Simulation summary

1. stannite InZn2CuS4: HSE06 hybrid DFT calculated least direct gap 2.06 eV, density 4.38 g/cm³, energy above competing phases 3 meV/atom
2. trigonal potassium dithionate (K2S2O6) (P321): r2SCAN meta-GGA magnetic moment 0.00 μB/atom
3. cubic yttrium dodecaboride (YB12) (Fm-3m): r2SCAN+rVV10 bulk modulus 225 GPa
4. covellite CuS (P63/mmc): r2SCAN meta-GGA volume 16.8 Å³/atom [experiment: volume = 16.82 Å³/atom (55 K, diffraction)]
5. trigonal Ga2Co2Ge (01-12) surface (P-3m1), spin-unpolarized: r2SCAN meta-GGA surface energy 1.58 J/m2
6. orthorhombic BaSiN2 (Cmce): HSE06 hybrid DFT calculated least direct gap 4.28 eV [experiment: band gap = 4.1 eV (powder, diffuse reflectance)]
7. orthorhombic indium oxyfluoride (InOF) (Pmn21): derived from a search for surface states (r2SCAN) share of the crystal's semilocal gap that the face keeps 100 %
8. orthorhombic TiCuKTe3 (Cmcm): HSE06 hybrid DFT calculated band gap 0.00 eV
9. Hf2Ge (I4/mcm), (111) surface: DFT (PBEsol) surface energy 2.24 J/m2
10. Mg28CdZn2GeO32 (I4/mmm): r2SCANh formation energy -2.73 eV/atom
11. monoclinic SnCdCu2Se3S (010) surface (Cm): r2SCAN meta-GGA (remark: on (010), next to Cd, Cu and Se) energy of H2's fragments side by side in r2SCAN 0.13 eV
12. Fe8Ni (I4/mmm): DFT (PBEsol) magnetic moment 2.19 μB/atom